Pb2Bi2Te5 (space group Cm)
functional: DFT-PBEsol
mass per unit volume: 7.788 g/cm³
avg. NN distance r_NN: 3.063 Å
unit-cell edge length a: 14.05 Å
lattice parameter b: 6.325 Å
c-axis lattice parameter: 9.926 Å
β (conventional cell): 134.7 degrees
experiment: Pb2Bi2Te5 (Pb2Bi2Se5 type, P-3m1): density = 8.1 g/cm³ (film, from lattice parameters, electron diffraction)

Sn3CGe2 (space group No. 119)
functional: DFT-PBEsol
mass per unit volume: 5.976 g/cm³
avg. NN distance r_NN: 2.450 Å
unit-cell edge length a: 4.048 Å
c-axis lattice parameter: 17.41 Å
average Sn-site bond length (first coordination sphere): 2.450 Å

HfCrN2 (space group Imm2)
functional: DFT-PBE
mass per unit volume: 10.14 g/cm³
avg. NN distance r_NN: 2.137 Å
unit-cell edge length a: 3.082 Å
lattice parameter b: 10.71 Å
c-axis lattice parameter: 5.131 Å
mean bond length between the Cr site and its 6 nearest neighbours: 2.182 Å

CdZnTe2 (space group P-4m2)
functional: DFT-PBEsol
mass per unit volume: 5.853 g/cm³
avg. NN distance r_NN: 2.678 Å
unit-cell edge length a: 4.417 Å
c-axis lattice parameter: 6.297 Å
mean bond length between the Cd site and its 4 nearest neighbours: 2.785 Å

NiSbSe4 (space group No. 10)
functional: DFT-PBEsol
mass per unit volume: 6.617 g/cm³
avg. NN distance r_NN: 2.491 Å
unit-cell edge length a: 5.131 Å
lattice parameter b: 3.725 Å
c-axis lattice parameter: 6.519 Å
β (conventional cell): 91.49 degrees

titanium dioxide (space group No. 180)
functional: DFT-PBE
mass per unit volume: 2.192 g/cm³
avg. NN distance r_NN: 1.822 Å
unit-cell edge length a: 5.756 Å
c-axis lattice parameter: 6.324 Å
mean bond length between the Ti site and its 4 nearest neighbours: 1.822 Å
experiment: TiO2 (rutile, P42/mnm): density = 4.25 g/cm³ (synthetic)

YRu2Si2 (space group No. 139)
functional: DFT-PBEsol
mass per unit volume: 7.090 g/cm³
avg. NN distance r_NN: 2.515 Å
unit-cell edge length a: 4.138 Å
c-axis lattice parameter: 9.499 Å
mean bond length between the Y site and its 18 nearest neighbours: 3.203 Å
experiment: a = 4.158, c = 9.546 Å (ThCr2Si2-type body-centered tetragonal, quoted experimental structure)

WSe3 (space group P4/nmm)
functional: PBE+D3(BJ)
mass per unit volume: 5.314 g/cm³
avg. NN distance r_NN: 2.349 Å
unit-cell edge length a: 6.647 Å
c-axis lattice parameter: 5.951 Å
d_min(W–any atom): 2.262 Å

A15 vanadium-gallium
functional: DFT-PBE
mass per unit volume: 6.738 g/cm³
avg. NN distance r_NN: 2.464 Å
unit-cell edge length a: 4.787 Å
mean bond length between the Ga site and its 12 nearest neighbours: 2.676 Å
experiment: density = 6.6 g/cm³ (A15 (Cr3Si type)), a = 4.816 Å (A15)

AgSn2 (space group No. 225)
functional: DFT-PBE
mass per unit volume: 7.274 g/cm³
avg. NN distance r_NN: 2.947 Å
unit-cell edge length a: 6.806 Å
mean bond length between the Ag site and its 8 nearest neighbours: 2.947 Å

SnCd3Se2Te2 (space group No. 12)
functional: DFT-r2SCAN
mass per unit volume: 6.772 g/cm³
avg. NN distance r_NN: 2.893 Å
unit-cell edge length a: 13.97 Å
lattice parameter b: 4.224 Å
c-axis lattice parameter: 7.333 Å
β (conventional cell): 99.87 degrees

PtCoNiSi6 (space group No. 107)
functional: DFT-PBE
mass per unit volume: 6.314 g/cm³
avg. NN distance r_NN: 2.352 Å
unit-cell edge length a: 3.852 Å
c-axis lattice parameter: 17.06 Å
mean bond length between the Pt site and its 8 nearest neighbours: 2.500 Å

Ce4MnFe3Si4 (space group P-4m2)
functional: DFT-PBEsol
mass per unit volume: 7.053 g/cm³
avg. NN distance r_NN: 2.503 Å
unit-cell edge length a: 4.022 Å
c-axis lattice parameter: 13.03 Å
average Ce-site bond length (first coordination sphere): 2.927 Å

ScVTe4 (space group No. 187)
functional: PBE+D3(BJ)
mass per unit volume: 6.428 g/cm³
avg. NN distance r_NN: 2.804 Å
unit-cell edge length a: 3.609 Å
c-axis lattice parameter: 13.88 Å
mean bond length between the Sc site and its 6 nearest neighbours: 2.902 Å

Rb2Cs2PI (space group No. 166)
functional: DFT-PBE
mass per unit volume: 2.932 g/cm³
avg. NN distance r_NN: 3.556 Å
unit-cell edge length a: 6.104 Å
c-axis lattice parameter: 31.32 Å
mean bond length between the I site and its 8 nearest neighbours: 4.112 Å

GdPtHgMg (space group F-43m)
functional: DFT-PBE
mass per unit volume: 11.19 g/cm³
avg. NN distance r_NN: 3.030 Å
unit-cell edge length a: 6.997 Å
mean bond length between the Mg site and its 8 nearest neighbours: 3.030 Å

rock-salt HfC (space group Fm-3m), +1.5% uniaxial strain along [001]
functional: DFT-PBEsol
mass per unit volume: 12.73 g/cm³
avg. NN distance r_NN: 2.303 Å
shortest bond length from Hf to its first coordination sphere: 2.303 Å
longest Hf–neighbour distance in the first coordination sphere: 2.343 Å
average Poisson strain: -0.238 %
experiment: unstrained HfC (cubic, Fm-3m): density = 12.3 g/cm³ (293 K)

ordered Cd0.5Zn0.5SnO2 (space group No. 25)
functional: DFT-PBEsol
mass per unit volume: 6.664 g/cm³
avg. NN distance r_NN: 2.141 Å
unit-cell edge length a: 3.522 Å
lattice parameter b: 4.231 Å
c-axis lattice parameter: 8.013 Å
mean bond length between the Sn site and its 6 nearest neighbours: 2.621 Å

MoTi2N3 (space group P-3m1)
functional: DFT-PBE
mass per unit volume: 6.628 g/cm³
avg. NN distance r_NN: 2.126 Å
unit-cell edge length a: 2.989 Å
c-axis lattice parameter: 7.568 Å

MoBiI (space group No. 187)
functional: rev-vdW-DF2
mass per unit volume: 9.293 g/cm³
avg. NN distance r_NN: 2.851 Å
unit-cell edge length a: 3.444 Å
c-axis lattice parameter: 15.02 Å
mean bond length between the Bi site and its 3 nearest neighbours: 2.884 Å

Cd2PCl (space group R-3m)
functional: DFT-PBE
mass per unit volume: 5.226 g/cm³
avg. NN distance r_NN: 2.769 Å
unit-cell edge length a: 4.047 Å
c-axis lattice parameter: 19.57 Å
mean bond length between the P site and its 6 nearest neighbours: 2.677 Å

SnPb3SSe2Te (space group Pmm2)
functional: DFT-PBEsol
mass per unit volume: 7.718 g/cm³
avg. NN distance r_NN: 2.991 Å

TaWCN (space group No. 160)
functional: DFT (LDA)
mass per unit volume: 15.42 g/cm³
avg. NN distance r_NN: 2.129 Å
unit-cell edge length a: 3.106 Å
c-axis lattice parameter: 15.11 Å
mean bond length between the W site and its 6 nearest neighbours: 2.207 Å

MgZnTe2 (space group P3m1)
functional: DFT-PBEsol
mass per unit volume: 4.675 g/cm³
avg. NN distance r_NN: 2.680 Å
unit-cell edge length a: 4.400 Å
c-axis lattice parameter: 21.91 Å
mean bond length between the Te site and its 4 nearest neighbours: 2.711 Å

ordered CdS0.4Se0.4Te0.2 (space group No. 119)
functional: DFT-PBE
mass per unit volume: 5.143 g/cm³
avg. NN distance r_NN: 2.654 Å
unit-cell edge length a: 4.381 Å
c-axis lattice parameter: 30.67 Å
mean bond length between the Cd site and its 4 nearest neighbours: 2.677 Å

Si2Sb2O (space group Cmc21)
functional: DFT-PBEsol
mass per unit volume: 4.503 g/cm³
avg. NN distance r_NN: 2.045 Å
unit-cell edge length a: 11.14 Å
lattice parameter b: 6.530 Å
c-axis lattice parameter: 6.399 Å
mean bond length between the Sb site and its 3 nearest neighbours: 2.608 Å

Ga2AlSb3 (space group P3m1)
functional: DFT-PBEsol
mass per unit volume: 5.124 g/cm³
avg. NN distance r_NN: 2.649 Å
unit-cell edge length a: 4.318 Å
c-axis lattice parameter: 21.35 Å
mean bond length between the Sb site and its 4 nearest neighbours: 2.652 Å

In2GaAs3 (space group No. 156), P3m1 order with 17% unlike pairs
functional: DFT-PBE
mass per unit volume: 5.235 g/cm³
avg. NN distance r_NN: 2.593 Å
unit-cell edge length a: 4.263 Å
c-axis lattice parameter: 21.12 Å

δ-hafnium nitride
functional: DFT-PBE
mass per unit volume: 13.58 g/cm³
avg. NN distance r_NN: 2.274 Å
unit-cell edge length a: 4.549 Å
mean bond length between the Hf site and its 6 nearest neighbours: 2.274 Å
experiment: density = 13.94 g/cm³ (cubic, theoretical density), a = 4.525 Å

ordered Sc0.5Al1.5BN3 (space group No. 8)
functional: DFT-PBEsol
mass per unit volume: 3.164 g/cm³
avg. NN distance r_NN: 1.678 Å
unit-cell edge length a: 11.76 Å
lattice parameter b: 2.800 Å
c-axis lattice parameter: 7.822 Å
β (conventional cell): 109.3 degrees

RhRu2 (space group No. 164)
functional: DFT-PBE
mass per unit volume: 12.13 g/cm³
avg. NN distance r_NN: 2.657 Å
unit-cell edge length a: 2.699 Å
c-axis lattice parameter: 6.622 Å
mean bond length between the Ru site and its 12 nearest neighbours: 2.692 Å

ordered In0.5Al0.5ScS3 (space group No. 146)
functional: DFT-PBEsol
mass per unit volume: 3.518 g/cm³
avg. NN distance r_NN: 2.452 Å
unit-cell edge length a: 6.355 Å
c-axis lattice parameter: 17.17 Å
mean bond length between the S site and its 4 nearest neighbours: 2.546 Å